Calculated properties

r2SCAN+rVV10 predicts that Cr$_{3}$Nb$_{5}$Se$_{20}$ (space group P1) has an atomic volume of 22.0 Å3/atom.

r2SCAN gives siliceous ferrierite (SiO$_{2}$) (space group Immm) an atomic volume of 18.8 Å3/atom. Experimentally, SiO2 (P3221) has a volume of 12.57 Å³/atom (diffraction).

r2SCAN+rVV10 gives K2HoBiS4 (space group P2/m) an atomic volume of 26.0 Å3/atom.

r2SCAN+rVV10 predicts that Cs2AgI (space group Cmcm) has an atomic volume of 50.1 Å3/atom.